Computed values

PBE+D3(BJ) run on In2SeS in R3m, #160, sheet, 4-layer-thick film (remark: doubtful) finished: IP = 5.89 eV
PBE+D3(BJ) run on Bi2Te2Se in P2/m, #10 finished: ΔHf = -0.26 eV per atom [experiment: Bi2Te2Se (R-3m): formation enthalpy = -112 kJ/mol]
DFT (PBE) run on Hf2TiCN2 in P-3m1, #164, neutral carbon vacancy (V_C), 24 atoms per supercell finished: N(E) within ~0.4 eV of EF = 0.359 states/eV per atom
DFT (r2SCAN) run on CdZnTeSe in Pmm2, #25 (remark: doubtful: it includes the strain energy of another functional's geometry) finished: energy of mixing ΔE_mix (reference states: CdZnTe2 and CdZnSe2, both in space group P-4m2) = 19.39 meV atom⁻¹
DFT (r2SCAN) run on MgAl2O4 in R3m, #160, substitutional tin on the aluminum site (Sn_Al) (4-fold site), 1 of 8 replaced finished: total spin moment ms of the cell = 0.993 μB, highest spin magnetic moment among all atomic sites = 0.309 μB
DFT (PBEsol) run on Pb2ZrRuO6 in I4/m, #87 finished: average volume per atom = 13.0 Å^3/atom
SevenNet-l3i5 (machine-learned potential) run on ScIn3Si4O14 in C2, #5 finished: bulk elastic modulus = 152 GPa
DFT (r2SCAN) run on ZrTiO4 in P21, (001) surface, 15.4 Å film finished: IP = 4.38 eV
DFT (PBEsol) run on rutile GeO2 in P42/mnm, #136, (110) surface, 6.3 Å thick film finished: calculated Eg = 1.61 eV [experiment: bulk GeO2 (rutile, P42/mnm): band gap = 4.68 eV (10 K, optical absorption)]
rSCAN run on In3AlGa2N6 in Cm, #8 (remark: doubtful: it includes the strain energy of another functional's geometry) finished: energy of mixing ΔE_mix (reference states: InGaN2 and InAlN2, both in space group R3m) = -0.995 meV atom⁻¹
SevenNet-l3i5 (machine-learned potential) run on body-centered cubic V, substitutional hafnium dopant (Hf_V), 1 of 32 replaced finished: substitutional energy = 0.48 eV
HSE06@PBE run on Ge3Si in P3m1, neutral Ge-on-Si antisite (site 2 of 2), 32-atom cell finished: calculated maximum gap around the Fermi energy = 0.755 eV, calculated HOMO-LUMO gap = 0.755 eV
DFT (PBE) run on Ga4SbP3 in P-43m, #215 finished: average volume per atom = 23.3 Å^3/atom
DFT (PBEsol) run on BiSbTe4 in C2/m, #12, (010) surface, 6.9 Å thick film finished: average nearest-neighbor distance = 2.922 angstrom, slab thickness d between the centres of the outermost atoms = 5.506 angstrom, shortest nearest-neighbor distance = 2.766 angstrom
DFT (r2SCAN) run on HfTiCSi in Pmn21, #31, (100) surface, 6.1 Å thick film (remark: doubtful: it includes the strain energy of another functional's geometry) finished: surface energy γ = 2.25 J m⁻²
rSCAN run on zinc-blende GaP in F-43m, (110) surface, 5.8 Å film (remark: doubtful: it includes the strain energy of another functional's geometry) finished: surface energy γ = 0.96 J m⁻² [experiment: surface energy = 1.9 J/m² (zinc-blende, (110) face)]